Computed values

According to DFT (r2SCAN), beta-molybdenum digermanide has a volume per atom of 15.0 Å³ per atom. Experiment gives MoGe2 (Pnma) a volume of 15.65 Å³/atom (diffraction). According to DFT (r2SCAN), Cu4Pd3Mn (P4/mmm, No. 123) has a volume per atom of 13.2 Å³ per atom.